[PBEsol] HgMgC4N4S4 (I-4): volume per atom = 21.0 Å³ per atom
[optB88-vdW] intermetallic BaPtAu4 (Cmmm): volume per atom = 22.0 Å³ per atom
[HSE06] D019 Ti3In: volume per atom = 17.8 Å³ per atom
[r2SCAN+rVV10] tantalum tungsten boride (Ta2WB6) (R-3m): volume per atom = 9.0 Å³ per atom
[rVV10] ZrSe2Br2 (C2/m), biaxial ε_∥ = -2.4%, (001) plane: volume per atom = 27.0 Å³ per atom
[PET-MAD-S 1.6 (machine-learned potential)] intermetallic ZrPdSn (F-43m): volume per atom = 21.4 Å³ per atom; vs experiment: volume 21.05 Å³/atom (diffraction)
[r2SCAN] WV2TaC4 (Pmm2): volume per atom = 9.9 Å³ per atom
[PET-OMat-S (machine-learned potential)] Y2Co2SiGe (Imma): volume per atom = 17.8 Å³ per atom
[HISS+SOC] intermetallic BaSr (Fd-3m): volume per atom = 62.6 Å³ per atom
[BEEF-vdW] hafnium niobium carbide (Hf2NbC3) (C2/m): volume per atom = 12.1 Å³ per atom
[BEEF-vdW] RbC (Immm): volume per atom = 31.8 Å³ per atom
[PBEsol] yttrium scandium aluminum nitride (YSc2Al2N5) (Cm): volume per atom = 10.8 Å³ per atom
[GFN1-xTB (tight binding)] In2GaP3 (Cmc21): volume per atom = 24.8 Å³ per atom
[MS-PBEl] intermetallic BaZnAl3 (I4mm): volume per atom = 22.9 Å³ per atom
[rVV10] BiSbSeTe2 (R-3m): volume per atom = 33.2 Å³ per atom
[LDA] tantalum molybdenum nitride (TaMoN) (P4/nmm): volume per atom = 11.9 Å³ per atom; vs experiment: volume 12.34 Å³/atom (diffraction)